Calculated properties

We ran GFN1-xTB (tight binding) on GeSi5 (Amm2) and found that its computed widest gap near the Fermi level is 0.365 eV and its computed gap between filled and empty levels is 0.365 eV. When scandium indium gallium nitride (Sc3In3Ga2N8) (Cm) is calculated with hybrid DFT (HSE06), the computed widest gap near the Fermi level is 2.281 eV and the computed gap between filled and empty levels is 2.281 eV. When a Pb substitutional on Cu in CuH6N2Br (C2/c) (substitution level 1/4) is calculated with DFT (LDA), the computed widest gap near the Fermi level is 1.123 eV and the computed gap between filled and empty levels is 0.113 eV. When a neutral Pd vacancy in PdSnSe3 (C2/m) (30-atom cell) is calculated with DD-r2SCANH (remark: doubtful), the computed widest gap near the Fermi level is 0.845 eV and the computed gap between filled and empty levels is 0.845 eV. Measurements on undoped SiO2 (phase not stated) find a band gap of 9.0 eV (indirect). We ran hybrid DFT (HSE06) on a Cr substitutional on Si in beta-cristobalite silica (I-42d) (substitution level 1/16) and found that its computed widest gap near the Fermi level is 4.302 eV, its computed gap between filled and empty levels is 4.302 eV, its net spin moment of the cell is 2 μB and its largest spin moment on one atom is 1.625 μB. We ran HISS on a B substitutional on Ga (site 2 of 3) in indium gallium antimonide (In2Ga5Sb7) (I-4m2) (substitution level 1/10) and found that its computed widest gap near the Fermi level is 0.773 eV and its computed gap between filled and empty levels is 0.773 eV. When Bi4Si3O12 (I-43d) is measured, the optical gap is 4.35 eV (single crystal, transmission cut-off wavelength). We ran PBE0 on eulytite (bismuth orthosilicate) and found that its computed widest gap near the Fermi level is 6.046 eV and its computed gap between filled and empty levels is 6.046 eV. We ran hybrid DFT (HSE06) on a S substitutional on O (site 1 of 4) in gallium niobate (GaNbO4) (C2/m) (substitution level 1/24) and found that its computed widest gap near the Fermi level is 3.827 eV and its computed gap between filled and empty levels is 3.827 eV. Measurements on undoped MgSe (zinc blende, F-43m) find a band gap of 4.05 eV (300 K). When neutral interstitial Se in wurtzite magnesium selenide (36-atom supercell) is calculated with HSE06@PBE, the computed widest gap near the Fermi level is 2.967 eV and the computed gap between filled and empty levels is 2.967 eV. Experiment gives ZrS3 (P21/m) a band gap of 2.0 eV (roughly, at an unstated temperature). We ran GW (G₀W₀@r2SCAN) on zirconium trisulfide (ZrS3) (P2_1/m) and found that its computed widest gap near the Fermi level is 2.150 eV and its computed gap between filled and empty levels is 2.150 eV. In experiments on Ga2Te5 (I4/m), the smallest direct gap is 1.36 eV (film, optical absorption corrected for scattering). When a Pt substitutional on Te (4-fold site) in digallium pentatelluride (Ga2Te5) (I4/m) (substitution level 1/20) is calculated with DFT (LDA), the computed widest gap near the Fermi level is 1.012 eV and the computed gap between filled and empty levels is 1.012 eV. When sodium indium antimonide (Na3InSb2) (P2_1/c) is calculated with hybrid DFT (HSE06), the computed widest gap near the Fermi level is 0.900 eV and the computed gap between filled and empty levels is 0.900 eV. We ran r2SCAN+D3(BJ)-ATM on C substituting for Ga (5-fold site) in Ga2GeO5 (Pnnm) (1 in 8) (remark: doubtful) and found that its computed widest gap near the Fermi level is 1.790 eV. When Cu2ZnSiS2Te2 (C2) is calculated with hybrid DFT (HSE06), the computed widest gap near the Fermi level is 1.801 eV and the computed gap between filled and empty levels is 1.801 eV. When Ag substituting for Ca in cubic CaSiO3 perovskite (Pm-3m) (1 in 8) is calculated with DFT-PBEsol, the computed widest gap near the Fermi level is 3.801 eV and the computed gap between filled and empty levels is 0.000 eV. When a neutral F vacancy in POF (P21) (36-atom cell) is calculated with DD-r2SCANH, the computed widest gap near the Fermi level is 5.315 eV, the computed gap between filled and empty levels is 5.315 eV, the net spin moment of the cell is 1 μB and the largest spin moment on one atom is 0.208 μB.